{"formula": "Zr3O", "sg": "P6_322", "case": "neutral O self-interstitial (O_i), calculated in a cell of 24 atoms", "xc": "DFT-PBEsol", "average DOS within approximately ±0.4 eV of the Fermi level [states/eV per atom]": 0.613}
{"formula": "thortveitite-type Y2Si2O7", "xc": "TPSS", "atomic volume [Å³/atom]": 13, "experiment": "volume = 12.91 Å³/atom (100 K, diffraction)"}
{"formula": "LiAg3(10-11)", "sg": "P6_3/mmc", "case": "thickness t = 10.1 Å", "xc": "DFT (r2SCAN)", "workfunction [eV]": 3.5}
{"formula": "Al4C3", "sg": "C2/m", "case": "neutral vacancy on the C sublattice (V_C) (6-fold site), 28-atom supercell at +1.2% (11-20) epitaxial strain", "xc": "DFT-PBE", "remark": "doubtful", "total magnetization of the cell [μ_B]": 0.001}
{"formula": "SbSI", "sg": "Pnma", "case": "As substituting for S, 1 in 8", "xc": "MACE-MPA-0+D3(BJ) (machine-learned potential)", "substitution energy [eV]": 1.4}
{"formula": "Ga2AsSb", "sg": "P3m1", "case": "(11-20) surface, 4.2 Å film", "xc": "DFT-PBEsol", "ionization energy [eV]": 5.3}
{"formula": "NaLi2Cu3Cl6", "sg": "P31m", "xc": "DFT (LDA)", "remark": "doubtful", "hole eff. mass (directional harmonic avg.) [m_e]": 1.221}
{"formula": "ordered W0.5Mo0.5Si2", "sg": "C2/m", "xc": "DFT-PBEsol", "remark": "doubtful: it includes the strain energy of another functional's geometry", "formation energy [eV/atom]": -0.5}
{"formula": "ordered Hf0.5Zr0.5GeO4", "sg": "I-4", "xc": "SevenNet-0 (machine-learned potential)", "atomic volume [Å³/atom]": 11}
{"formula": "YGaAlN3", "sg": "P2_1", "xc": "DFT-PBEsol", "electron effective mass [m_e]": 0.63}
{"formula": "VGe2Sb", "sg": "R3m", "xc": "PET-OMat-S (machine-learned potential)", "atomic volume [Å³/atom]": 20}
{"formula": "SnSi3O8", "sg": "P2/m", "case": "Sb substituting for Si (site 2 of 2), 1 in 12", "xc": "optB88-vdW", "remark": "doubtful: it includes the strain energy of another functional's geometry", "substitution energy [eV]": 5.9}
{"formula": "Co3Fe2Ni", "sg": "Pmm2", "xc": "PW91", "average DOS within approximately ±0.4 eV of the Fermi level [states/eV per atom]": 1.079, "near-EF spin polarization [%]": -56.29, "largest local spin magnetic moment μ_spin [μ_B]": 2.572}
{"formula": "GeSiCSn", "sg": "P3m1", "case": "(11-20) surface, 5.6 Å film", "xc": "DFT-PBE", "average DOS within approximately ±0.2 eV of the Fermi level [states/eV per atom]": 0.432}
{"formula": "SeS2", "sg": "C2", "xc": "r2SCAN+D3(BJ)", "hole eff. mass (directional harmonic avg.) [m_e]": 0.455}
{"formula": "GaS", "sg": "P-6m2", "case": "two-dimensional structure, 1L", "xc": "DFT (LDA)", "ionization energy [eV]": 6.4, "experiment": "GaS (P63/mmc): ionisation energy = 6.5 eV"}
{"formula": "Os", "sg": "P63/mmc", "case": "Mn substituting for Os, 1 in 36", "xc": "PW91", "remark": "doubtful", "average DOS within approximately ±0.4 eV of the Fermi level [states/eV per atom]": 0.589}
{"formula": "NiS(110)", "sg": "Fm-3m", "case": "thickness t = 13.2 Å", "xc": "PET-OMat-S (machine-learned potential)", "surface energy γ [J/m²]": 0.6}
{"formula": "BaSrO4", "sg": "Pmn21", "case": "(100) surface, 10.1 Å film", "xc": "DFT-PBEsol", "surface energy γ [J/m²]": 0.4}
{"formula": "tetragonal perovskite SrHfO3(100)", "case": "thickness t = 5.7 Å", "xc": "DFT-PBEsol", "ionization energy [eV]": 5.3}
{"formula": "Al3PAs2(100)", "sg": "I-4m2", "case": "thickness t = 6.0 Å", "xc": "HSE06@PBE", "calculated bandgap energy [eV]": 1.0}
{"formula": "Si3CGe2", "sg": "I-4m2", "case": "(100) surface, 5.5 Å film", "xc": "DFT-PBE", "average nearest-neighbor distance [Å]": 2.184, "vertical distance between the film's topmost and bottommost nuclei [Å]": 4.752, "shortest interatomic contact [Å]": 1.883}
{"formula": "Ti2CN", "sg": "P4/mmm", "case": "Ge substitutional on C (Ge_C), site fraction 1/8", "xc": "vdW-DF2", "remark": "doubtful: it includes the strain energy of another functional's geometry", "substitution energy [eV]": 4.6}
{"formula": "akimotoite (MgSiO3)", "sg": "R-3", "case": "(10-11) surface plane, thickness t = 8.0 Å", "xc": "PBE0@PBE", "calculated bandgap energy [eV]": 5.6, "experiment": "bulk MgSiO3 (enstatite, Pbca): band gap = 8.8 eV (300 K, normal-incidence specular reflectance)"}